BaSr3Sb2O in I4mm was studied in r²SCAN, where its density equals 4.87 g cm⁻³ and its cohesive energy equals 4.04 eV atom⁻¹. Within r²SCAN, GdOsH6 in P2/c is found to have a formation energy from the elements of -0.24 eV atom⁻¹. Within r²SCAN+rVV10, Tl2CdSe4 in I-4 is found to have a formation energy from the elements of -0.38 eV atom⁻¹. K4HfTe3Cl2 in Cmcm was studied in r²SCAN+rVV10, where its min. optical phonon freq. equals 25 cm⁻¹ and its highest zone-centre phonon wavenumber with the longitudinal-optical (LO) correction equals 200 cm⁻¹. Te3Cl2 in P21/c was studied in r²SCAN+rVV10, where its formation energy from the elements equals -0.42 eV atom⁻¹. In experiments on it, the formation enthalpy is -154.14 kJ/mol (298.15 K, e.m.f.). BaAgGe in P-6m2 was studied in r²SCAN, where its formation energy from the elements equals -0.44 eV atom⁻¹. Within r²SCAN, wurtzite BeS in P63mc is found to have a max. k_t² of 0.6 %, a d33,max of 1.5 pC/N, an e33,max of 0.31 C m⁻², a largest transverse piezoelectric stress coefficient e31,f of a film clamped in plane of 0.18 C m⁻², a maximum piezoelectric voltage constant g33 of 23.8 mV m/N and a largest ratio of the squared effective piezoelectric coefficient e31,f to the absolute permittivity of 0.5 GPa. Within a learned potential, harmonic, on a structure that the potential relaxed and DFT didn't, SrCa2Hg in Cmcm is found to have a lowest Γ-point optical phonon frequency from a machine-learned potential (negative if imaginary) of 40 cm⁻¹, a highest Γ-point phonon frequency without LO-TO splitting (machine-learning potential) of 165 cm⁻¹, a lowest cell-doubling zone-boundary phonon frequency (MLIP, imaginary modes shown as negative) of 24 cm⁻¹, a most negative phonon frequency (MLIP, 0 if no imaginary modes) of 0 cm⁻¹, an upper limit of the phonon spectrum predicted by an ML potential of 165 cm⁻¹ and a ⟨ωph⟩ (ML potential) of 96 cm⁻¹. Within r²SCAN, Ca3MgNb2O9 in P3c1 is found to have a volume per atom of 12.1 A^3/atom. Within HSE, CdIn2Te4 in I-42m is found to have a computed minimum direct energy gap of 1.35 eV. In experiments on CdIn2Te4 (I-4), the smallest direct gap is 1.25 eV (293 K, unpolarized, optical absorption). Within r²SCAN, Mg2Hg in I4_1/amd is found to have an energy width of the hyperbolic regime of 0.00 eV, a C* value in CIELAB colour space of 1, a L* colour parameter of 93, a redness (a*) of -1, a colour coordinate b* of 0.00 and a plasma energy (minimum over polarisation directions) of 6.24 eV. Within GGA-PBE, Ti2NbZnC in P4/mmm is found to have a net spin moment of 0.00 Bohr magnetons per atom. Within r²SCAN, Tc3BeAlSi4 in Imm2 is found to have a computed minimum direct energy gap of 0.67 eV. HfRh2Cd in Fm-3m (wavelength: 633, thickness: 10) was studied in GGA-PBEsol, where its average C_abs/V of a small sphere in water (λ = 400–700 nm) equals 13.9 μm² per μm³, its average C_abs/V of a small sphere in water (λ = 700–1350 nm) equals 4.7 μm² per μm³ and its imaginary part of the interband dielectric function averaged over 800–2500 nm equals 44.5. Na2S2O7 in P-1 was studied in r²SCAN, where its volume per atom equals 12.7 A^3/atom. As measured, Na2S2O7 (P-1) has a volume of 12.47 Å³/atom (diffraction). Li2PbS2 in P-3m1 was studied in r²SCAN, where its ε∞ (r2SCAN) equals 6.27. Within r²SCAN+rVV10, Nb6PdAu in Pm-3 is found to have a volume per atom of 17.4 A^3/atom. Within the Bethe-Salpeter equation (on r²SCAN's bands, from G0W0's gap), Rb2Be2O3 in C2/c (gap: G0W0) is found to have a computed first bright exciton energy (based on the G0W0 gap) of 5.32 eV. TlIn3Te2 in P3m1 was studied in r²SCAN+rVV10, where its net spin moment equals 0.00 Bohr magnetons per atom. Ti3Sn in Pm-3n (nonmagnetic calculation) was studied in r²SCAN, where its density equals 6.10 g cm⁻³, its cohesive energy equals 4.64 eV atom⁻¹ and its N(EF) equals 1.684 per eV per atom. Measurements on Ti3Sn (P63/mmc) find a density of 6 g/cm³. Within r²SCAN, Na2CeP2 in P-3m1 is found to have a net spin moment of 0.00 Bohr magnetons per atom. Within r²SCAN+rVV10, Na2PdF4 in P2_1/c is found to have a volume per atom of 13.3 A^3/atom. Within GGA-PBE, RbAgCd4As2 in R-3m is found to have a density of 5.82 g cm⁻³, a ΔE vs. competing phases of 32 meV/atom, a cohesive energy of 1.72 eV atom⁻¹ and a N(EF) of 0.12 per eV per atom. CdCl2-type CdBr2 was studied in HSE, where its computed minimum direct energy gap equals 4.19 eV. In the lab, it shows a band gap of 4.47 eV.